Computed values

1. TiMnCo6 (P4/mmm): DFT-PBEsol (remark: doubtful) spin polarisation near the Fermi level -29.50 %
2. LiZrPdAl (F-43m, cubic): r2SCAN+rVV10 computed band gap 0.91 eV
3. K$_{5}$AgO$_{2}$Te (P4/mmm, tetragonal): DFT-r2SCAN elastic constant C13 15.42 GPa, elastic constant C33 53.18 GPa, elastic constant C44 7.59 GPa, Poisson's ratio (Hill average) 0.300, longitudinal speed of sound in a polycrystal 3.715 km/s, transverse speed of sound in a polycrystal 1.986 km/s
4. TiPd$_{5}$Si (P4/mmm, tetragonal): optB88-vdW volume 15.4 Å³/atom
5. TaV$_{2}$WTe$_{8}$ (Imm2, orthorhombic), on the lattice of TaNb2WTe8: rVV10 mean distance to the nearest neighbour 2.771 Å, mean distance from the V site to its 6 nearest neighbours 2.756 Å
6. MgPb3S4 (C2/m), -1% biaxial strain in the (001) plane: DFT-PBEsol hole mass (harmonic mean over directions) 0.214 m_e, energy relative to the unstrained cell 1.699 meV/atom, mean in-plane stress, positive in tension -1.115 GPa
7. C$_{34}$H$_{24}$S$_{2}$ (C2/c, monoclinic): HSE06+D3(BJ) computed band gap 1.37 eV
8. Mg$_{2}$ZrMoN$_{4}$ (P2/m, monoclinic): DFT-r2SCAN density of states within about 0.2 eV of the Fermi level 0.407 states/eV per atom
9. Ag$_{2}$HfSSe$_{2}$ (C2/m, monoclinic): DFT-PBEsol hole mass (harmonic mean over directions) 0.691 m_e, median energy of the optical transitions 3.547 eV
10. La$_{4}$Ni$_{3}$PtO$_{10}$ (P-1, triclinic), -2% biaxial strain in the (001) plane: DFT-HSE06 net magnetic moment 0.22 μB/atom
11. TaCu$_{5}$Au$_{4}$ (C2/m, monoclinic): SevenNet-0 (machine-learned potential) bulk modulus 150 GPa
12. Sr$_{2}$Mo$_{3}$O$_{8}$ (C2/m, monoclinic): DFT-r2SCAN density 5.671 g/cm³, mean distance to the nearest neighbour 2.076 Å, lattice constant a 12.24 Å, lattice constant b 5.850 Å, lattice constant c 4.995 Å, β of the conventional cell 104.6 °
13. InGa$_{2}$Al$_{3}$As$_{6}$ (P3m1, trigonal): DFT-PBEsol hole mass (harmonic mean over directions) 0.192 m_e
14. CdInAsS (R3m, rhombohedral): PET-MAD-S 1.6 (machine-learned potential) formation energy -0.58 eV/atom
15. Fe$_{3}$Pd (Immm, orthorhombic): DFT-PBEsol formation energy 0.08 eV/atom
16. NbCoNi$_{2}$Al$_{4}$ (P4/mmm, tetragonal): DFT-r2SCAN computed band gap 0.00 eV
17. TaNb$_{2}$Mn$_{3}$ (I4/mmm, tetragonal), I4/mmm order with 56% unlike pairs: DFT-PBEsol formation energy -0.20 eV/atom
18. Ca$_{2}$Sb$_{3}$AsP$_{2}$ (P1, triclinic), on the lattice of Ba2Sb3AsP2: DFT-HSE06 computed band gap 0.67 eV
19. K7Au5Sb4O16 (P2), on the lattice of K7Ag5Sb4O16: r2SCANh computed band gap 2.02 eV
20. sulphur (C2/c, monoclinic): r2SCAN+D3(BJ) mean electron effective mass 0.79 m_e
21. Ba5N4 (Cmce): DFT-PBEsol (remark: doubtful: the gap is so narrow that the bands may be inverted) hole mass (harmonic mean over directions) 0.578 m_e
22. C$_{6}$H$_{3}$Cl$_{3}$ (C2/c, monoclinic): HSE06+D3 computed smallest direct gap 4.865 eV, hole mass (harmonic mean over directions) 2.135 m_e
23. InAl$_{2}$B$_{2}$As$_{5}$ (C2, monoclinic), Cm order with 53% unlike pairs: MS-PBEl (remark: doubtful: it includes the strain energy of another functional's geometry) energy relative to the Cm order with 37% unlike pairs -8.324 meV/atom
24. barium silicide (P4$_{3}$32, cubic), at 1.5 GPa: DFT-HSE06 computed smallest direct gap 0.371 eV; vs experiment: BaSi2 (Pnma): smallest direct gap 1.39 eV (film, 500 nm, 295 K, direct absorption edge from photocurrent spectrum)
25. Ta3MoW2C3 (P3m1): DFT-PBEsol volume 12.9 Å³/atom
26. TiNbSb (I4/mmm, tetragonal): MS0 formation energy -0.45 eV/atom
27. GeSb4S7 (P-3m1): TASK hole mass (harmonic mean over directions) 0.409 m_e
28. cesium trichlorovanadate(II) (P6$_{3}$/mmc, hexagonal), +1.5% biaxial strain in the (0001) plane: DFT-r2SCAN (remark: doubtful: the run may have ended in a false, metastable or unconverged electronic or spin state) net magnetic moment 0.45 μB/atom
29. CrGa (P2$_{1}$, monoclinic), on the lattice of CrSn: DFT-PBEsol density of states within about 0.2 eV of the Fermi level 0.626 states/eV per atom, largest spin moment on one atom 3.153 μB
30. Ti$_{2}$TaNbCo$_{4}$Al$_{4}$ (Cm, monoclinic): vdW-DF2 density of states within about 0.4 eV of the Fermi level 0.779 states/eV per atom
31. PdPt$_{2}$Sb$_{2}$ (R-3m, rhombohedral): SevenNet-0 (machine-learned potential) volume 20.4 Å³/atom
32. LaScAg$_{2}$Cd$_{2}$P$_{4}$ (P3m1, trigonal): DFT-PBEsol mean electron effective mass 0.42 m_e